Al₂Si₂O₇ [C2/m, No. 12] was studied in DFT (PBEsol), where its bulk modulus equals 200 GPa. Ta₅Si [Cmmm, No. 65] was studied in r2SCAN meta-GGA, where its cell parameter a equals 4.442 Å, its lattice constant b equals 13.34 Å, its lattice parameter c equals 3.483 Å, its crystal density equals 15.00 g/cc and its ⟨d_NN⟩ equals 2.770 Å. Measurements on Ta5Si (hexagonal) find a density of 12.86 g/cm³ (theoretical density). Ag2NaInBr4 [P2/m] was studied in r2SCAN meta-GGA, where its mean atomic volume equals 27.7 Å^3/atom. Ru₂LiB₂ [P4/mbm, No. 127] was studied in r2SCAN meta-GGA, where its phonon contribution to the basal-plane electrical resistivity at room temperature equals 33.65 uOhm cm, its phonon-limited resistivity along the c axis at room temperature equals 47.88 uOhm cm, its electron-phonon coupling parameter equals 0.502 and its electronic mean free path at room temperature equals 4.800 nm. Within r2SCAN meta-GGA, Zn₃Hg₂S₃Te₂ [R3m, No. 160] (on the lattice of Cd2Zn3S3Te2) is found to have a ⟨d_NN⟩ of 2.447 Å and an average Hg-site bond length (4 nearest neighbors) of 2.660 Å. Within r2SCAN+D3(BJ), Sn4TiS4Se6 [P3m1] is found to have a mean atomic volume of 24.2 Å^3/atom. Ge₃BiGaTe₆ [R3m, No. 160] was studied in r2SCAN+rVV10, where its mean atomic volume equals 28.6 Å^3/atom. Cd₂Zn₃S₂Te₃ [Cm, No. 8] was studied in DFT (PBEsol), where its polycrystalline transverse sound velocity equals 1.986 km/s and its θ_D from the mean sound velocity equals 222.6 K. SrGeV2O8 [C2/m] was studied in DFT (PBEsol), where its mean atomic volume equals 13.7 Å^3/atom. Within PET-MAD-S 1.6+D3(BJ) (machine-learned potential), TaMg₂N₃ [C2/c, No. 15] (remark: without LO-TO splitting) is found to have a top zone-centre optical mode of 771 cm-1. tritantalum pentanitride [Cmcm, No. 63] was studied in PET-OMat-S (machine-learned potential), where its mean atomic volume equals 13.0 Å^3/atom. Experiment gives it a volume of 12.73 Å³/atom (diffraction). Within DFT (PBEsol), Ag4HfTe3S [Cm] is found to have a mean atomic volume of 27.1 Å^3/atom. AuNiAgIn [F222] was studied in HSE06 hybrid DFT, where its mean atomic volume equals 16.5 Å^3/atom. Within GW (G0W0@HSE06), calcite calcium carbonate [R3̄c, No. 167] (+2.25% biaxial strain in the (10-10) plane, other dimensions held) is found to have a calculated E_g^dir of 8.770 eV. Ti₂CuAs₃ [P4̄m2, No. 115] (on the lattice of CuHf2As3) was studied in DFT (PBEsol), where its density of states within about 0.2 eV of the Fermi energy equals 0.595 states/eV per atom. Mg₂SeTe [R3m, No. 160] was studied in r2SCAN meta-GGA, where its cell parameter a equals 4.379 Å, its lattice parameter c equals 21.52 Å, its crystal density equals 3.556 g/cc and its ⟨d_NN⟩ equals 2.631 Å.